Computed values

thallium gallium telluride (TlGaTe2) (I4/mcm)
functional: r²SCAN0
mean atomic volume: 32 Å3/atom
lab value: volume = 30.48 Å³/atom (diffraction)